First-principles data

Crystal	Symmetry	Case	Method	Result	expt.
SnP2S6	R3	-	HSE06	theoretical energy gap 2.03 eV	band gap 2.3 eV (layered rhombohedral R3, single crystal, UV-Vis-NIR transmission)
strontium tetraborate	Fmm2, no. 42	-	r²SCAN	volume 8.3 Å^3/atom	SrB4O7 (Pmn21): volume 8.42 Å³/atom (diffraction)
CoNi8In7	Cm, no. 8	double counting: fixed, kelvin: 600	PBEsol+DMFT at 600 K with a fixed double counting, paramagnetic	DMFT gap in the paramagnetic phase 0.0 eV; effective mass enhancement from dynamical mean-field theory 1.6; electronic specific heat coefficient γ per formula unit from dynamical mean-field theory 38.4 mJ/(mol K²); largest screened local moment along one axis from paramagnetic DMFT 0.6 μ_B; largest equal-time local moment along one axis in DMFT 1.53 μ_B	-
V2TcSi	Ama2, no. 40	-	r²SCAN	formation enthalpy -0.66 eV atom⁻¹	-
Fe5RhSi2	P-4m2	-	r²SCAN	ρ_calc 7.84 g/cm³; cohesive energy (E_coh) 5.08 eV atom⁻¹; DOS(EF) 0.59 per eV per atom	-
CaCoMnO5	P-1, no. 2	-	r²SCAN+U	theoretical Eg^dir 1.67 eV	-
Tl2PbCr2O8	R-3m, no. 166	-	r²SCAN+rVV10	G-modulus 12 GPa; Young's modulus (Y) 34 GPa	-
Li3GdCl6	C2/m, no. 12	-	r²SCAN+rVV10	formation enthalpy -2.31 eV atom⁻¹	-
NaVCl3	Pnma, no. 62	-	r²SCAN+rVV10	signed distance to the hull of all other phases (positive above) 28 meV per atom	-
Mn4CuGe3O	P6322, no. 182	-	r²SCAN	volume 13.8 Å^3/atom	-
LiEuInS3	Cmcm, no. 63	-	r²SCAN+rVV10	ρ_calc 4.74 g/cm³; signed distance to the hull of all other phases (positive above) 163 meV per atom; cohesive energy (E_coh) 4.07 eV atom⁻¹; DOS(EF) 0.11 per eV per atom	-
OsSb2Te	P-1	-	r²SCAN+rVV10	theoretical energy gap 0.46 eV	-